Simulation summary

PBEsol+DMFT run on Ni2CuSb (Fm-3m), (110) surface, 4.2 Å film finished: maximum long-time d-shell magnetic moment in the paramagnetic phase = 0.152 μ_B, maximum instantaneous local moment of a d shell = 0.976 μ_B, mass enhancement m*/m = 1.559
HSE06 run on Ti₂RuNiGe₂ (Pmn2₁), (100) surface plane, film 5.7 angstroms in thickness (remark: doubtful: the cells may differ in a second way, such as a distortion that only some of them made, so their differences needn't come from the stated change) finished: work function = 4.5 eV
vdW-DF-cx run on VMo₄Ir₅ (P4/mmm), (101) surface plane, film 10.8 angstroms in thickness (remark: doubtful: it includes the strain energy of another functional's geometry) finished: γ_surf = 3.8 J/m²
PBEsol run on EuAgCuGe₂ (F222) finished: electronic density of states near the Fermi level (within about 0.4 eV) = 1.568 states/eV per atom, DOS spin polarization near EF = 81.30 %, polycrystalline shear modulus in the Voigt-Reuss-Hill approximation = 44.44 GPa, Hill Young's modulus EH = 113.9 GPa, largest atomic spin magnetic moment = 6.705 μ_B, Hill-averaged Poisson ratio = 0.281
HISS run on Ti₃GaC (P4/mbm), (100) surface plane, film 11.6 angstroms in thickness finished: electronic density of states near the Fermi level (within about 0.2 eV) = 0.401 states/eV per atom
PBEsol run on MgFe₆P₄ (P-6m2) finished: E_f = -0.7 eV per atom
HSE06 run on Mg2C3 (C2/m), Zn substituting for Mg, 1 in 24 finished: a = 4.797 Å, b lattice parameter = 4.650 Å, unit-cell parameter c = 5.008 Å, average of the 6 shortest interatomic distances from the doping site = 2.385 Å, change in average atomic volume = -0.154 %
PBEsol run on Hf2Zr2VN5 (C2/m), (110) surface, 11.9 Å film finished: γ_surf = 2.9 J/m²
r2SCAN run on Sc2CoAl4Ge2 (I4/mmm), (100) surface, 6.0 Å film finished: γ_surf = 1.5 J/m²
r2SCAN+SOC run on La₁₄InAl (P4/mmm), neutral In self-interstitial (Inᵢ), 32 atoms per supercell finished: electronic density of states near the Fermi level (within about 0.4 eV) = 1.246 states/eV per atom
HSEsol run on HfTiSe2Te2 (P3m1), Sb substituting for Te (site 1 of 4), 1 in 12 finished: electronic density of states near the Fermi level (within about 0.4 eV) = 0.242 states/eV per atom
r2SCAN run on Ti2Ni-type Hf₂Rh, neutral missing Rh atom (V(Rh)), 24-atom cell, Rh-rich growth conditions finished: defect formation enthalpy ΔHf = 3.3 eV
PBEsol run on KAuSe (Cmcm) finished: volume per atom = 29 Å³ per atom; vs experiment: volume = 29.27 Å³/atom (diffraction)
r2SCAN run on PtAu₄Ag₄ (I4/mmm), (100) surface plane, film 8.5 angstroms in thickness finished: electronic density of states near the Fermi level (within about 0.2 eV) = 0.284 states/eV per atom
HSE06 run on Sr₂FeO₃F (I4mm) finished: calculated widest gap in the density of states around EF = 3.792 eV, calculated electronic gap between occupied and empty levels = 3.792 eV, largest atomic spin magnetic moment = 4.044 μ_B
r2SCAN+D3(BJ)-ATM run on Ti₃CuAl₂ (P2/m) finished: electronic density of states near the Fermi level (within about 0.4 eV) = 0.899 states/eV per atom
PBEsol run on BaSr3Cu2 (C2/m), (110) surface, 12.5 Å film finished: electronic density of states near the Fermi level (within about 0.2 eV) = 0.866 states/eV per atom
HSE12s run on Al2InGa3As2Sb4 (C2) finished: volume per atom = 22 Å³ per atom
HSE06 run on Co₂B (I4/mcm) finished: electronic density of states near the Fermi level (within about 0.4 eV) = 0.236 states/eV per atom, DOS spin polarization near EF = -23.77 %, largest atomic spin magnetic moment = 1.673 μ_B; vs experiment: ordered moment = 0.76 μB (tetragonal I4/mcm, for Co, magnetization)
r2SCAN+D4 run on ZnAl₂Se₄ (I-42m) finished: calculated band gap = 2.7 eV; vs experiment: ZnAl2Se4 (I-4): band gap = 3.52 eV (13 K, optical energy gap)
PBEsol run on MgRh₃B (Pm-3m) finished: E_f = -0.4 eV per atom
rVV10 run on ZrS3 (P21/m), Ag substituting for Zr, 1 in 8 finished: net spin magnetic moment per cell = 0.956 μ_B, largest atomic spin magnetic moment = 0.151 μ_B
r2SCAN run on Ta₂AgCuAl₂ (Pm), Sc-for-Ta substitution (Sc(Ta)) (next to 2 Ag, 7 Al, 3 Cu and 4 Ta), 1 out of 12 finished: energy of substitution = 0.0 eV
r2SCAN run on HfTi₂C₂ (R-3m), (11-20) surface plane, film 9.4 angstroms in thickness finished: electronic density of states near the Fermi level (within about 0.2 eV) = 0.661 states/eV per atom
PET-OMat-S (machine-learned potential) run on Y₈AsP₃Te₄ (R-3m), La-for-Y substitution (La(Y)) (next to 1 As, 2 P and 3 Te), 1 out of 16 finished: energy of substitution = -0.1 eV
HSE06+D3(BJ) run on GeNO₂ (Pm), neutral missing N atom (V(N)) (site 1 of 2), 32 atoms per supercell finished: calculated widest gap in the density of states around EF = 5.203 eV, calculated electronic gap between occupied and empty levels = 5.203 eV, net spin magnetic moment per cell = 3 μ_B, largest atomic spin magnetic moment = 2.800 μ_B
LDA run on As₂Se₃ (C2/m), vanadium-for-As substitution (3-fold site), 1 out of 12 (remark: doubtful: it includes the strain energy of another functional's geometry) finished: energy of substitution = -0.3 eV
mBEEF run on Na₅CuO₂Te (P4/mmm), neutral Cu self-interstitial (Cuᵢ), 36 atoms per supercell finished: net spin magnetic moment per cell = 1 μ_B, largest atomic spin magnetic moment = 0.189 μ_B
HSE06 run on NaVF₄ (P2₁/c) finished: net magnetization = 0.3 Bohr magnetons per atom
HSE06 run on Pb4Sn3S5Se2 (Cm), Sb substituting for Sn (site 1 of 3), 1 in 9 (remark: doubtful: it includes the strain energy of another functional's geometry) finished: energy of substitution = 1.0 eV
BEEF-vdW run on Sc₅Cu₄Al (P4/mmm) finished: electronic density of states near the Fermi level (within about 0.2 eV) = 0.711 states/eV per atom
HSE06 run on Sr₂ScRuO₆ (C2/m), neutral O self-interstitial (Oᵢ), 30 atoms per supercell (remark: not the ground state) finished: calculated widest gap in the density of states around EF = 1.946 eV, calculated electronic gap between occupied and empty levels = 1.946 eV, net spin magnetic moment per cell = 9 μ_B, largest atomic spin magnetic moment = 1.816 μ_B